First-principles data

Ni3P in I-4 by HSE06 → V/N 10.8 Å³/atom; vs experimental value: volume 10.98 Å³/atom (diffraction)
lutetium silicide LuSi in Cmcm by PBE+D3 → V/N 19.3 Å³/atom
Nb2SnC MAX phase in P63/mmc by PBE+D3 → V/N 15.5 Å³/atom
CaWO4 in I41/a by vdW-DF-cx → V/N 12.9 Å³/atom; vs experimental value: volume 13.04 Å³/atom (298 K, diffraction)